Simulation summary

| crystal | symmetry | system | theory | remark | calculated band gap E_g [eV] | experimental value |
|---|---|---|---|---|---|---|
| Cu2HgGeSSe3 | Cm | (010) surface, 8.0 Å film | HSE12s | - | 2.00 | - |
| Li3Ag2Cu | Amm2, orthorhombic | - | HISS | - | 0.00 | - |
| GdLa2O3 | - | (10-10) film, about 9 Å thick (on the ordered crystal's own axes), with Y for the outermost La | HSE06 | - | 0.00 | - |
| HfNb2TiO8 | Imm2 | - | PBEsol+DMFT | - | 0.00 | - |
| MnSn2O2Cl2 | C2/m, monoclinic | - | HSE06 | not the ground state | 2.71 | - |
| Bi2Se2Te | R3m | sheet, 1 layer | HISS | - | 1.58 | bulk Bi2Se2Te (alloy, R-3m): band gap 0.25 eV (ARPES at 10-80 K) |
| La3Pd2Si2N3(100) surface | I4/mmm, tetragonal | 5.8 Å film | HSE06 | - | 0.00 | - |
| ordered Na0.8Li0.2I(100) surface | Immm, orthorhombic | 8.9 Å film | HSE06 | - | 4.30 | - |
| Rb2HOBr(010) surface | P21/m, monoclinic | 8.8 Å film | HISS | - | 5.33 | - |
| Pt4NiGa | Cmmm, orthorhombic | - | v2-sregTM | - | 0.00 | - |
| LiAgHgSnS3Te | P1 | - | PBEsol | - | 0.33 | - |
| BaEu3Ti4O10 | I4/mmm, tetragonal | - | HSEsol | - | 0.00 | - |
| CoNiB2 | Amm2, orthorhombic | - | WC | - | 0.00 | - |
| Sn4Hf3ZrS12 | Pm, monoclinic | - | HSE06 | - | 1.71 | - |
| PH4Br | P4/nmm, tetragonal | 2D sheet, 2 layers | HSE06+D3 | - | 4.73 | - |
| KLaSSe(11-20) surface | R3m, rhombohedral | 10.8 Å film | HSE06 | - | 2.82 | - |
| ZrSHBr | R3m | - | evGW@r2SCAN | - | 3.55 | - |
| Li2S(010) surface | Pnma, orthorhombic | 9.4 Å film | HSE06 | - | 4.07 | - |
| Pb2SnS3 | Immm, orthorhombic | - | TASK | - | 0.87 | - |
| Ni4Zn | - | slab cut parallel to the (110) plane, about 12 Å thick ({210} on the underlying cubic axes), with Pt for the outermost Ni | HSE06 | - | 0.00 | - |
| HfRhSi | - | slab cut parallel to the (100) plane, about 13 Å thick, with Nb for the outermost Hf | HISS | - | 0.00 | - |
| LaSc5Rh4(110) surface | P4/mmm, tetragonal | 9.1 Å film | r2SCAN+SOC | - | 0.00 | - |
| CoSeBr | C2/m | sheet, 2 layers | HISS | - | 2.46 | - |
| BaSr2RuSb2O6 | P3m1, trigonal | - | HSE06 | - | 0.00 | - |